Computed values

orthorhombic perovskite NaNiF3 / r²SCAN linear response, Monte Carlo / Néel point calculated by the linear-response method: 171 K; vs experiment: Néel temperature = 156 K (orthorhombic distorted perovskite)
CsFe2F7 [Pmc21, #26], transition: Néel / r²SCAN linear response, Monte Carlo / Néel point calculated by the linear-response method: 339 K
MoTcFeB2 [Cmmm, #65], transition: Néel / r²SCAN linear response, Monte Carlo / Néel point calculated by the linear-response method: 598 K
K2MnCl5 [P4/mmm] / r²SCAN linear response, Monte Carlo / Néel point calculated by the linear-response method: 97 K
KRuSe2 [C2/c, #15] / r²SCAN linear response, Monte Carlo / Néel point calculated by the linear-response method: 235 K
CoS2O7 [C2, #5], transition: Néel / r²SCAN linear response, Monte Carlo / Néel point calculated by the linear-response method: 16 K
Tl2TiCl5 [P4/mmm] / r²SCAN linear response, Monte Carlo / Néel point calculated by the linear-response method: 10 K
KNiF2 [P4/mmm, #123] / r²SCAN linear response, Monte Carlo / Néel point calculated by the linear-response method: 125 K
Na2Ba2Ir2O9 [P-3m1, #164], transition: Néel / r²SCAN linear response, Monte Carlo / Néel point calculated by the linear-response method: 192 K
Sr3Fe2O5Br2 [I4/mmm, #139] / r²SCAN linear response, Monte Carlo / Néel point calculated by the linear-response method: 540 K; vs experiment: Néel temperature = 540 K (roughly, from the magnetic susceptibility, on a polycrystal)
CsFeZnP2 [P21/c, #14], transition: Néel / r²SCAN linear response, Monte Carlo / Néel point calculated by the linear-response method: 714 K
Sr3TiTcO7 [I4mm, #107] / r²SCAN linear response, Monte Carlo / Néel point calculated by the linear-response method: 524 K